Calculations on CaCo2Mn2O8 in Imm2, No. 44 with r2SCAN+U yield a shear modulus of 41 GPa and a Young's modulus of 112 GPa.
Calculations on Mg4Te3Se in P-4m2 with HSE06 yield a static permittivity of 7.
Calculations on TmTa2Fe9 in R-3m with r2SCAN yield a density of 10.43 g/cm³, an energy above competing phases of 5 meV/atom and a states at Fermi level of 0.48 per eV per atom.
Calculations on Er2Ni3B6 in Cmmm, No. 65 with r2SCAN (remark: 4f moments left out) yield a net moment of 0.0 μB/atom.
With r2SCAN+rVV10, we obtain for MgAl2Se4 in R-3m an electrons' distance to the next band at their edge of 0.53 eV, a holes' least distance to the next band, among the states near their edge of 0.00 eV, a hole mass in the lightest direction of 1.46 mₑ, a distance from the holes' edge to the other spin's of 0.00 eV and a holes' distance to the next band at their edge of 0.00 eV.
With HSE06, we obtain for NaSbP2Se6 in P21, No. 4 a calculated band gap of 2.4 eV.
With PBEsol, we obtain for the (201) surface of Y2MgGa2 in P4/mbm a work function of 3.8 eV.
Calculations on RaRhP in P213 with r2SCAN yield a volume of 24 Å³/atom.
With HSE06, we obtain for Ba2PCl in R-3m, No. 166 a calculated least direct gap of 1.90 eV.
With r2SCAN+U, we obtain for Ba6Mo3O14 in P3, No. 143 a lowest optical vibration at Γ of 34 cm⁻¹.
With r2SCAN+rVV10, we obtain for NbS2BrCl in P-1, No. 2 an energy of formation of -1.1 eV/atom.
Calculations on Ti2CH in R-3m, No. 166 with r2SCAN yield a volume of 10 Å³/atom.
Calculations on GaAlSb2 in I-42d, No. 122 with r2SCAN yield a shear modulus of 34 GPa and a Young's modulus of 84 GPa.
Calculations on a (11-21)-oriented surface of Zn4InGaO7 in P63/mmc, No. 194 with r2SCAN yield a surface energy of 1.3 J/m2.
Calculations on CsHoO2 in P63/mmc, No. 194 with HSE06 (remark: 4f levels left out) yield a calculated least direct gap of 4.44 eV.
With r2SCAN, we obtain for 1T-IrTe2 a width of the hyperbolic range of photon energy of 0.00 eV, a chroma C* of 5, a lightness L* of 73, a redness a* of -1, a yellowness b* of -5 and a least plasma energy over polarisations of 4.03 eV.
With r2SCAN, we obtain for a (11-20)-oriented surface of rhombohedral LaWN3 an ionization energy of 5.4 eV.
Calculations on Ra2BaO3 in P-3m1, No. 164 with r2SCAN yield an energy of formation of -2.6 eV/atom.
With r2SCAN+U, we obtain for thortveitite-type Cr2P2O7 a volume of 12 Å³/atom. Experimentally, Cr2P2O7 (C2/c) has a volume of 11.83 Å³/atom (140 K, diffraction).
Calculations on a (01-12)-oriented surface of Ba3Cr2S6 in R-3c, No. 167 with r2SCAN (remark: may be polar) yield a surface energy of 0.7 J/m2.
With r2SCAN, we obtain for NaAlF4 in Cmcm, No. 63 a shear modulus of 45 GPa and a Young's modulus of 112 GPa.
With r2SCAN, we obtain for MgNi3O6 in P-1 a calculated least direct gap of 0.36 eV.
With r2SCAN, for the best-conducting or the mean polarisation, we obtain for NbWSe4 in Pmmn, No. 59 (remark: above a zero of ε1 at 0.87 eV that is too damped to count) an energy of the lowest plasmon for the best-conducting or the mean polarisation of 21.40 eV.
With r2SCAN, we obtain for Nd4ZnS3 in I4/mmm a density of 6.20 g/cm³, an energy above competing phases of -2 meV/atom and a states at Fermi level of 0.35 per eV per atom.
Calculations on a (301)-oriented surface of SrPd2Au4 in I4/mmm, No. 139 with r2SCAN yield a work function of 4.1 eV.
With r2SCAN+rVV10, we obtain for BaCu in Cmcm, No. 63 a bulk modulus of 15 GPa.
Calculations on Cd4TeS3 in I-42m, No. 121 (temperature: 300) with Boltzmann equation in r2SCAN+rVV10 yield a mean lattice thermal conductivity in r2SCAN with dispersion forces at 300 K of 4.55 W/(m K), a lattice thermal conductivity in its worst direction at 300 K by the Boltzmann equation in r2SCAN of 4.17 W/(m K), a ratio of the best direction's lattice thermal conductivity to the worst's at 300 K by the Boltzmann equation in r2SCAN of 1.14, a mean width of the phonons, as a share of their frequency, at 300 K by the Boltzmann equation in r2SCAN of 1.58 % and a share of the lattice thermal conductivity that is tunnelling between modes at 300 K by the Boltzmann equation in r2SCAN of 2.28 %.
With r2SCAN, we obtain for calcite-type ScBO3 a shear modulus of 86 GPa and a Young's modulus of 222 GPa.
Calculations on GaCl2 in Pnna, No. 52 with HSE06 yield an energy of formation of -1.1 eV/atom. Experimentally, it has a formation enthalpy of -168.2 kcal/mol for Ga2Cl4.
With r2SCAN, we obtain for a (111)-oriented surface of YTaN2 in Pnma, No. 62 a surface energy of 1.8 J/m2.
With r2SCAN, we obtain for a (121)-oriented surface of orthorhombic NdGaO3 (remark: 4f levels left out) an ionization energy of 6.5 eV.
With HSE06, we obtain for LiNbO3-type ZnSnO3 a calculated band gap of 3.2 eV. Measurements on ZnSnO3 (R3c) find a band gap of 3.4 eV.